Calculated properties

We ran PBEsol+D3(BJ) on rhombohedral perovskite rubidium germanium triiodide (+3% biaxial (10-10) strain at constant perpendicular cell length) and found that its theoretical smallest direct gap is 0.624 eV.
When BaSrTi2O6 (space group Imm2) is calculated with rSCAN, the theoretical smallest direct gap is 2.414 eV. Measurements on BaSrTi2O6 (alloy, Pm-3m) find a smallest direct gap of 3.96 eV (film, optical transmittance).
We ran HSE06@PBE on Na2O6SnW (space group R-3, No. 148) (+1.5% (0001) biaxial strain) and found that its theoretical smallest direct gap is 4.743 eV.
When GeN4Si2 (space group Cc, No. 9) (-2% (001) biaxial strain) is calculated with PBEsol+D3(BJ), the theoretical smallest direct gap is 3.511 eV.
We ran HSE on O6Sr2TiZr (space group I4/m, No. 87) (+3% (110) biaxial strain) and found that its theoretical smallest direct gap is 3.889 eV.
We ran GGA-PBEsol on a 2D form of AlAs2Br2Nb (under an in-plane biaxial strain of -0.8%) and found that its theoretical smallest direct gap is 0.724 eV.
When CdMgO4Zn2 (space group Pm, No. 6) is calculated with r²SCAN, the theoretical smallest direct gap is 1.203 eV.
We ran PBE0 on F2HIn (space group P4/mmm, No. 123) and found that its theoretical smallest direct gap is 4.448 eV.